DFT results

We ran OFR2 on Hf3ON [R3m] and found that its cell volume per atom is 13.6 Å3/atom.
When Zn4Ni3Rh [P4/mmm] is calculated with DFT (PBEsol), the cell volume per atom is 11.9 Å3/atom.
We ran SevenNet-0 (machine-learned potential) on Bi6O8S [R-3] and found that its incompressibility is 19 GPa.
When ordered CdS0.5Te0.5 [R-3m] is calculated with r2SCAN meta-GGA (remark: without LO-TO splitting), the highest phonon wavenumber at q = 0 (without LO–TO splitting) is 240 cm-1.
When Ta2AgLiO6 [R3] is calculated with HSE06 hybrid DFT, the cell volume per atom is 11.6 Å3/atom.
When SnHgAg2S3Te [Cm] is calculated with DFT (PBEsol), the formation energy is -0.20 eV per atom.
When AlIn5Sb4As2 [P3m1] is calculated with PET-MAD-S 1.6 (machine-learned potential), the wavenumber of the lowest-lying optical phonon at the Brillouin zone centre (negative if imaginary) is 23.46 cm-1.
When Y2SrO4 [Fd-3m] is calculated with PET-MAD-S 1.6+D3(BJ) (machine-learned potential), the polycrystalline shear modulus in the Voigt-Reuss-Hill approximation is 41.13 GPa, the Hill Young's modulus E_H is 110.1 GPa, the elastic tensor component C11 is 147.9 GPa, the elastic tensor component C12 is 96.13 GPa, the elastic tensor component C44 is 56.07 GPa and the polycrystalline Poisson's ratio ν (Hill average) is 0.338. Measurements on Y2SrO4 (Pnma) find a shear modulus of 64 GPa (polycrystal, 99% dense, ultrasonic pulse-echo). Measurements on Y2SrO4 (orthorhombic, Pnma) find a Young's modulus of 162 GPa.
We ran MACE-MPA-0 (machine-learned potential) on SrBaAsI [R3m] (-1.6% biaxial strain in the (11-20) plane) (remark: without LO-TO splitting) and found that its highest phonon wavenumber at q = 0 (without LO–TO splitting) is 141 cm-1.
When chalcopyrite GaCuSe2 (-0.8% uniaxial strain along [100]) is calculated with CHGNet 0.3.0+D3(BJ) (machine-learned potential) (remark: without LO-TO splitting), the highest phonon wavenumber at q = 0 (without LO–TO splitting) is 201 cm-1. In the lab, unstrained GaCuSe2 (I-42d) shows a highest zone-centre phonon of 257 cm⁻¹ (polarised infrared reflectivity).
When Pb3RhLa [I4mm] is calculated with r2SCAN+rVV10+SOC, the formation energy is -0.46 eV per atom.
When Sc2AlN3 [Immm] (-1.5% uniaxial strain along [001]) is calculated with HSE06 hybrid DFT, the theoretical minimum direct energy gap is 2.898 eV, the E_strained − E_unstrained is 3.428 meV atom⁻¹ and the axial stress under uniaxial loading (tensile positive) is -6.942 GPa.
When Pt4Sc3YSb4 [P-43m] is calculated with PBEsol0 (remark: doubtful: it includes the strain energy of another functional's geometry), the enthalpy of mixing ΔH_mix from the F-43m end members YPtSb and ScPtSb is 10.35 meV atom⁻¹.
When AuLiTe2 [P3m1] is calculated with DFT-LDA, the density of states N(E) averaged over approximately E_F ± 0.2 eV is 0.499 states/eV per atom and the mean carrier speed at the Fermi energy is 6.050 10⁵ m/s.
When AlCdSbSe [R3m] (-3% biaxial strain in the (0001) plane, other dimensions held) is calculated with CAM-B3LYP, the wavenumber of the lowest-lying optical phonon at the Brillouin zone centre (negative if imaginary) is 48.64 cm-1.
When ZnCd3SeTe3 [R3m] is calculated with HSE06 hybrid DFT, the theoretical minimum direct energy gap is 1.298 eV.
We ran DFT (PBEsol) on WC-type NbN [P-6m2] and found that its density of states N(E) averaged over approximately E_F ± 0.4 eV is 0.158 states/eV per atom, its orientationally averaged unscreened plasma frequency is 1.653 eV, its basal-plane Drude plasma energy ħω_p is 1.765 eV, its ⟨ρλ⟩ (orientational average) is 57.03 10⁻¹⁶ Ω m², its product of resistivity and electron mean free path in the ab plane is 51.01 10⁻¹⁶ Ω m² and its (ρλ)_c is 74.64 10⁻¹⁶ Ω m². When NbN (Fm-3m) is measured, the plasma energy is 10.6 eV (film, ellipsometry) and the plasma energy is 7.17 eV (film, 295 K, Drude-Lorentz fit to published optical spectra).
We ran r2SCAN meta-GGA on Pt5W [P-62m] and found that its cell volume per atom is 15.3 Å3/atom.
We ran HSE06+BSE on MgBa2Se2I2 [I4/mmm] and found that its refractive index at 589 nm including excitonic effects is 2.454.
We ran r2SCAN meta-GGA on ordered InP0.5As0.5 [R3m] (+3% biaxial strain in the (0001) plane, other dimensions held) and found that its E_strained − E_unstrained is 21.56 meV atom⁻¹ and its mean in-plane normal stress in the tension-positive convention is 3.956 GPa.
We ran DFT (PBEsol) on Ga2Ag2GeO6 [C2/m] and found that its unit cell dimension a is 5.091 Å, its cell length b is 8.832 Å, its length of lattice vector c is 6.329 Å, its crystal density is 6.255 g/cm^3, its average distance from each atom to its closest neighbor is 1.953 Å and its conventional unit-cell parameter β is 102.3 °.
We ran DFT (PBEsol) on ZnSiSbAs [I2_12_12_1] and found that its formation energy is -0.03 eV per atom.
We ran r2SCAN+D4 on AsSI [P2_1/m] (on the lattice of AsSBr) and found that its theoretical minimum direct energy gap is 1.536 eV.
When Al5RhLa [P4/mmm] is calculated with SCAN+rVV10, the density of states N(E) averaged over approximately E_F ± 0.2 eV is 0.238 states/eV per atom.